Q: What does hybrid DFT (HSE06) give for AgCuAl2O4 in P-6m2 (-0.5% biaxial strain in the (0001) plane)?
A: The calculated smallest valence-to-conduction band gap at the same k-point is 3.569 eV.

Q: What does mBEEF give for monoclinic CuYS$_{2}$ in P2/m, no. 10?
A: The calculated smallest valence-to-conduction band gap at the same k-point is 1.880 eV.

Q: What does TM give for tetragonal CdAg₂GeS₄ in #82 (using the Ag₂ZnGeS₄ cell parameters)?
A: The calculated smallest valence-to-conduction band gap at the same k-point is 1.161 eV.
When unstrained CdAg2GeS4 (Pna21) is measured, the optical gap is 2.32 eV (at an unstated temperature, by diffuse reflectance spectroscopy).

Q: What does hybrid DFT (HSE06) give for hexagonal AlB$_{2}$N$_{3}$ in P6$_{3}$mc, no. 186?
A: The calculated smallest valence-to-conduction band gap at the same k-point is 6.643 eV.